DFT results

compound  space group  theory  mean atomic volume [A^3/atom]  experiment
CoV5B12  P6/mmm  r2SCAN  8  -
PdBi2O4  P4mm  r2SCAN+rVV10  16  PdBi2O4 (I4cm): volume 15.69 Å³/atom (diffraction)